Computed values

- ReO3-type AlF3, -1% biaxial strain in the (001) plane: r2SCAN (remark: doubtful) hole mass (harmonic mean over directions) 2.218 m_e
- Bi2S3 (Pnma), +2% uniaxial strain along [010]: LDA hole mass (harmonic mean over directions) 1.145 m_e
- Ag3PS4 (Pmn21): LDA hole mass (harmonic mean over directions) 0.894 m_e
- pyrophanite (MnTiO3) (R-3), -4.5% biaxial strain in the (0001) plane: r2SCAN hole mass (harmonic mean over directions) 2.103 m_e, largest spin moment on one atom 4.370 μB, energy relative to the unstrained cell 53.65 meV/atom, mean in-plane stress, positive in tension -17.99 GPa; vs observed: unstrained MnTiO3 (R-3): ordered moment = 4.55 μB (powder, for Mn, 4.2 K, neutron diffraction)
- NaSbSeTe, two-dimensional structure: RPBE hole mass (harmonic mean over directions) 0.401 m_e
- CdGeO4Zn (Imma), on the lattice of CdZnSiO4: PBEsol (remark: doubtful) hole mass (harmonic mean over directions) 1.480 m_e
- ordered In0.25Ga0.75P (Cm), +3.6% biaxial strain in the (100) plane, other dimensions held: GLLB-SC hole mass (harmonic mean over directions) 0.237 m_e
- AgF4Li (P21/c), +3% uniaxial strain along [100]: r2SCAN (remark: doubtful) hole mass (harmonic mean over directions) 4.779 m_e
- Mg3S3Se2Zn2 (Cm): r2SCAN (remark: doubtful) hole mass (harmonic mean over directions) 0.765 m_e
- AlGa3In2N6 (Cm): SCAN hole mass (harmonic mean over directions) 0.468 m_e
- Al2BiLaO6 (R32), at 7.5 GPa: PBEsol hole mass (harmonic mean over directions) 1.607 m_e
- ordered Ge1.5Si1.5N4 (Pm), -0.8% biaxial strain in the (010) plane: LDA hole mass (harmonic mean over directions) 1.120 m_e
- Ba2HfO6Pb (P4/mmm): PBEsol (remark: doubtful) hole mass (harmonic mean over directions) 1.121 m_e
- AlNbO4 (P-4m2): PBEsol (remark: doubtful) hole mass (harmonic mean over directions) 1.022 m_e
- CdPbSe2 (Cm), on the lattice of PbCdS2: PBE hole mass (harmonic mean over directions) 0.614 m_e
- GeLi2O6Te (R3), -1.5% biaxial strain in the (11-20) plane: LDA (remark: doubtful) hole mass (harmonic mean over directions) 1.927 m_e